Simulation summary

EAM (force field) predicts that PtCu3 [Pm-3m] (at 3 GPa) (remark: without LO-TO splitting) has a top zone-centre optical mode of 281 1/cm. evGW0@r2SCAN gives ZrS₂ (zirconium sulfide) [R-3m] (under biaxial strain of +1.5% in the (0001) plane) a theoretical direct band gap of 2.684 eV. DFT-HSE06 gives MgScRh₄ intermetallic [F-43m] (constrained to the MgLaRh₄ lattice) a theoretical E_gap of 0.00 eV. MS0 gives Sn₂La₄Ca₂PN [I4/mmm] a density of states within about 0.2 eV of the Fermi energy of 0.529 states/eV per atom. DFT-PBEsol predicts that chalcostibite CuSbS₂ (under biaxial strain of -1.2% in the (100) plane) has a lowest Γ-point phonon frequency excluding acoustic modes (imaginary reported as negative) of 30.81 1/cm, an average κ_L at room temperature of 3.700 W/(m·K) and a Tr(κ_L)/3 at room temperature with zero isotopic mass variance of 3.715 W/(m·K). Measurements on unstrained CuSbS2 (Pnma) find a thermal conductivity of 1.5 W/(m K) (300 K). DFT-r2SCAN predicts that BaMg2Pt [R3m] has a density of states within about 0.2 eV of the Fermi energy of 0.598 states/eV per atom, an average v_F of 4.716 10⁵ m/s, an isotropically averaged Drude plasma energy of 4.057 eV, a free-carrier plasma energy in the ab plane of 4.476 eV, a c-axis Drude plasma frequency of 3.052 eV and a directionally averaged resistivity–mean free path product of 17.99 10⁻¹⁶ Ω m². sX-LDA gives AlZn₂NO₂ [Cmc2₁] a theoretical E_gap of 3.12 eV. TPSS predicts that Ti₂CoAl₃ intermetallic [R-3m] (constrained to the Ti₂AgAl₃ lattice) has a theoretical E_gap of 0.00 eV. DFT-PBEsol gives ScAuAg [I4mm] a formation enthalpy of -0.63 eV per atom. DFT-r2SCAN gives FeB₂ (iron boride) [Pmmn] (constrained to the RuB₂ lattice) a density of states within about 0.2 eV of the Fermi energy of 0.298 states/eV per atom. DFT-HSE06 predicts that rutile SnO2 [P42/mnm] (+1.2% shear strain between [001] and [110]) has a theoretical E_gap of 2.93 eV. In experiments on unstrained SnO2 (rutile, P42/mnm), the band gap is 3.7 eV (0 K). rev-vdW-DF2 predicts that SrNbNO2 [Ima2] has a volume of 13.6 A^3/atom. DFT-HSE06 predicts that BaCuAs2 [Cmcm] (-1.5% biaxial strain in the (001) plane) has a density of states within about 0.2 eV of the Fermi energy of 0.238 states/eV per atom. DFT-r2SCAN predicts that Ba₄ZnCd intermetallic [Cmmm] (under biaxial strain of -1.5% in the (001) plane) has a lowest Γ-point phonon frequency excluding acoustic modes (imaginary reported as negative) of 41.27 1/cm. DFT-r2SCAN gives Zn₂PAt [I-42d] a volume of 26.8 A^3/atom. DFT-PBEsol gives Sr₃CaPt₆Cu₂ intermetallic [R3m] a bulk modulus B_0 of 121 GPa. DFT-PBEsol predicts that TaRhCu2 [I4/mmm] has a Debye temperature from elastic constants of 331.6 K. DD-RSH-CAM gives GaNH₂ [P3m1] a theoretical E_gap of 6.20 eV. PBEsol+DMFT predicts that CoNiAl₂ intermetallic [P4/mmm] (constrained to the CoNiZn₂ lattice) has a largest paramagnetic-state d-shell local moment at long times of 0.042 μ_B, a maximum instantaneous local moment of a d shell of 1.330 μ_B and a quasiparticle mass renormalization of 1.231. HISS predicts that GaAlWO6 [P-31c] has a theoretical E_gap of 4.48 eV. DFT (LDA) gives Na₂PtO₂ (sodium platinum oxide) [P-3m1] (constrained to the Na₂NiO₂ lattice) a theoretical E_gap of 0.00 eV. MS0 gives MgLa2Zn [Fm-3m] a theoretical E_gap of 0.00 eV. DFT-HSE06 predicts that CaZrSb [P4/nmm] has a bulk modulus B_0 of 64 GPa. DFT-r2SCAN predicts that InB₃P₂As₂ [Amm2] has a volume of 16.2 A^3/atom. rev-vdW-DF2 gives ZrPdAl intermetallic [P6₃/mmc] (constrained to the ZrNiAl lattice) a theoretical E_gap of 0.00 eV. BEEF-vdW gives PbFe₂I₆ (lead iron iodide) [C2/m] a theoretical E_gap of 0.00 eV. DFT-PBEsol gives WNi4 [I4/m] (-1.2% uniaxial strain along [110]) (remark: without LO-TO splitting) a top zone-centre optical mode of 276 1/cm. DFT-PBEsol predicts that GaIn₂NSb₂ [P3m1] (under biaxial strain of -1.5% in the (11-20) plane) has a volume of 25.2 A^3/atom. DFT-r2SCAN predicts that HgCdSSe [Pmm2] has a volumetric mass density of 6.400 g/cm^3, a mean nearest-neighbour distance of 2.588 angstrom, a unit-cell edge length a of 4.274 angstrom, a unit-cell parameter b of 4.277 angstrom, a unit cell dimension c of 6.019 angstrom and a mean distance between the mercury site and the 4 closest atoms of 2.626 angstrom. DFT-r2SCAN predicts that LuAu₂GaS₄ (lutetium gold gallium sulfide) [I-4] has a volume of 23.0 A^3/atom. DFT-HSE06 predicts that AlScPAs [R3m] (under biaxial strain of +1% in the (11-20) plane) has a theoretical E_gap of 1.46 eV. DFT-r2SCAN gives Ga₂SiTe [I-42d] (ε_[001] = -2%, uniaxial) a unit-cell edge length a of 5.945 angstrom, a unit cell dimension c of 11.59 angstrom, a volumetric mass density of 4.785 g/cm^3, a mean nearest-neighbour distance of 2.479 angstrom, a shortest Ga–X distance (X in the first shell) of 2.393 angstrom and a longest center-to-vertex distance in the Ga coordination polyhedron of 2.393 angstrom.